{"compound": "Sn3SiS4Se4", "system": "two-dimensional structure", "method": "GGA-PBE", "reciprocal of the direction-averaged inverse hole effective mass [m₀]": 0.544, "mean 2D Young's modulus [N/m]": 65.38}
{"compound": "InGaAl2O6 (indium gallium aluminum oxide)", "space_group": "R3, no. 146", "method": "GGA-PBEsol", "remark": "doubtful", "reciprocal of the direction-averaged inverse hole effective mass [m₀]": 1.592}
{"compound": "δ-GaSe", "space_group": "P63mc, no. 186", "method": "DFT-LDA", "reciprocal of the direction-averaged inverse hole effective mass [m₀]": 0.163, "measured": "GaSe (P63mc): hole mass 2.16 m_e (film, 1 layer, in the basal plane, room-temperature ARPES)"}
{"compound": "InYH6O6", "space_group": "P-6, no. 174", "method": "AM05", "remark": "doubtful", "reciprocal of the direction-averaged inverse hole effective mass [m₀]": 1.131}
{"compound": "BaCaPt3O8 (barium calcium platinum oxide)", "space_group": "R3m, no. 160", "method": "GGA-PBE", "reciprocal of the direction-averaged inverse hole effective mass [m₀]": 2.639, "VRH shear modulus G [GPa]": 36.58, "E_Hill [GPa]": 98.59, "maximum phonon frequency at Γ (simulation cell) [cm^-1]": 624.9, "Poisson's ratio (Voigt–Reuss–Hill average)": 0.348, "longitudinal wave velocity of the polycrystalline aggregate [km s⁻¹]": 4.542}
{"compound": "Li2GaAlO4 (lithium gallium aluminum oxide)", "space_group": "C2/m, no. 12", "method": "DFT-LDA", "remark": "doubtful", "reciprocal of the direction-averaged inverse hole effective mass [m₀]": 1.176}
{"compound": "GeTi2SnO8", "space_group": "R3m, no. 160", "method": "GGA-PBEsol", "remark": "doubtful", "reciprocal of the direction-averaged inverse hole effective mass [m₀]": 2.756}
{"compound": "Sc2AlInSi4O14", "space_group": "C2", "method": "GGA-PBEsol", "reciprocal of the direction-averaged inverse hole effective mass [m₀]": 2.665, "VRH shear modulus G [GPa]": 57.09, "E_Hill [GPa]": 153.5, "maximum phonon frequency at Γ (simulation cell) [cm^-1]": 1106, "energy relative to the composition-weighted average of ScInSi2O7 and ScAlSi2O7 in their C2 forms [meV atom⁻¹]": 13.14, "Poisson's ratio (Voigt–Reuss–Hill average)": 0.345}
{"compound": "In2AlPAs2", "space_group": "Imm2", "method": "SCAN", "reciprocal of the direction-averaged inverse hole effective mass [m₀]": 0.156}
{"compound": "AlGa3N4", "space_group": "Cm", "method": "MS2", "reciprocal of the direction-averaged inverse hole effective mass [m₀]": 0.507}
{"compound": "InAlN2 (indium aluminum nitride)", "space_group": "Pmc21, no. 26", "method": "GLLB-SC", "reciprocal of the direction-averaged inverse hole effective mass [m₀]": 0.652}
{"compound": "Bi2Te3", "space_group": "R-3m", "system": "sheet, 1 layer", "method": "vdW-DF-cx", "reciprocal of the direction-averaged inverse hole effective mass [m₀]": 0.472}